## monoclinic Mg4Zn3HgSe2Te6 in No. 8
PBEsol+D3(BJ) results
remark: doubtful: it includes the strain energy of another functional's geometry
energy of mixing from Mg2Hg2SeTe3 and Mg2Zn2SeTe3 in the Pmm2 structure: 0.115 meV/atom

## double perovskite LiLa2RuO6
PBE results
remark: not the ground state
shortest distance between two atoms: 1.968 Å

## hexagonal MoPI in No. 186, free-standing 2D crystal, number of layers: 2
r2SCAN+rVV10 results
remark: doubtful
work function: 3.38 eV

## rhombohedral Al2SeS in No. 160, free-standing 2D crystal, number of layers: 2
PBE+rVV10L results
remark: doubtful
electron affinity: 4.09 eV

## orthorhombic SnSi3Ge4 in No. 25, neutral Sn vacancy (VSn), 32-atom simulation cell
PBE results
mean outward shift of the defect site's first shell of neighbours: -0.352 Å
largest shift of a host atom: 0.580 Å

## wurtzite indium phosphide
HSE06@PBE results
calculated band gap: 1.30 eV
experiment: InP (P63mc): band gap 1.42 eV (nanostructure, 300 K, photoluminescence)

## GaNO4 in I-4, (100) surface, 6.8 Å film
PBEsol results
mean distance to the nearest neighbour: 1.426 Å
distance between the film's outermost nuclei: 8.785 Å
shortest distance between two atoms: 1.205 Å

## rhombohedral gallium fluoride (10-10) in No. 167, 5.7 Å thick film
SevenNet-0 (machine-learned potential) results
surface energy: 0.51 J/m2

## NaNbS2 in P63/mmc, (10-10) surface, 5.9 Å film
HSE06@PBE results
calculated band gap: 0.59 eV

## W3Se5S, sheet
HSEsol results
remark: doubtful
ionization potential: 5.54 eV

## In, (10-11) film, about 12 Å thick, with Sb for the outermost In
r2SCAN+rVV10 results
work function: 4.69 eV

## SnSiO4 in Pmn21, (100) surface, 4.4 Å film
CHGNet 0.3.0 (machine-learned potential) results
surface energy: 1.15 J/m2

## Hf2W2AlC3 in P-3m1
r2SCAN results
density of states within about 0.4 eV of the Fermi level: 0.308 states/eV per atom

## WPN in P3m1
PET-OMat-S (machine-learned potential) results
elastic Debye temperature: 522.4 K

## hexagonal Co3Ru in No. 194
r2SCAN results
density of states within about 0.4 eV of the Fermi level: 1.101 states/eV per atom
spin polarisation near the Fermi level: -12.20 %
largest spin moment on one atom: 1.702 μB

## WMo3N2 in Imm2
PBEsol results
density of states within about 0.2 eV of the Fermi level: 0.541 states/eV per atom

## perovskite YTiO3
LDA results
calculated band gap: 0.00 eV
experiment: band gap 1.0 eV (Mott gap, approximate)

## orthorhombic SnGeO4 (100) in No. 65, 12.9 Å thick film
PBE0@PBE results
calculated smallest direct gap: 3.100 eV

## tetragonal lutetium nickel borocarbide in No. 139
PBEsol results
lattice constant a: 3.428 Å
lattice constant c: 10.49 Å
density: 8.782 g/cm³
mean distance to the nearest neighbour: 1.834 Å
shortest distance between two atoms: 1.489 Å
experiment: a = 3.462 Å (298 K)

## orthorhombic calcium hafnium sulfide in No. 62
PBEsol results
formation energy: -1.82 eV/atom

## orthorhombic silver sulfate in No. 70
LDA results
calculated smallest direct gap: 1.418 eV

## Hf2N2O in C2/m, (100) surface, 17.8 Å film
PBE0+D3(BJ) results
ionization potential: 5.75 eV

## rhombohedral Nb2WMo2 (10-11) in No. 166, 11.3 Å thick film
PBE results
remark: doubtful: it includes the strain energy of another functional's geometry
surface energy: 2.96 J/m2

## brucite-type H2CdO2, free-standing 2D crystal, number of layers: 2
PBEsol+D3(BJ) results
electron affinity: 2.25 eV

## Ag2CdHgAs2S6 in P1
PET-OMat-S (machine-learned potential) results
bulk modulus: 27 GPa

## Pt3Ge in C2/m, (010) surface, 3.9 Å film
PBEsol results
work function: 5.33 eV

## rock-salt zirconium carbide
PBEsol results
volume: 12.7 Å³/atom
experiment: volume 12.98 Å³/atom (298 K, diffraction)

## NbSTe in R3m, sheet, 1 layer
rSCAN results
remark: doubtful
work function: 5.05 eV

## tetragonal YTi2Ga4 in No. 139, neutral interstitial H atom (H_i), 28-atom supercell, referenced to the pure elements
PET-OMAD-S (machine-learned potential) results
formation energy: -0.44 eV

## trigonal In3NAs2 in No. 156, S on the As site (SAs) (site 2 of 2), 12.5% S-doped
PBEsol results
density of states within about 0.4 eV of the Fermi level: 0.123 states/eV per atom

## orthorhombic CoPdAs (100) in No. 62, 13.0 Å thick film
PBEsol results
work function: 4.92 eV

## monoclinic Cu4Al3 (100) in No. 12, 4.2 Å thick film
PBEsol results
work function: 4.54 eV